K3Mg20In14 (Pm-3m): calculated and measured properties

### Volume
| source | value | notes |
|---|---|---|
| r2SCAN | 24.96 Å³/atom | calculated |
| lab | 25.20 Å³/atom | 293 K, diffraction |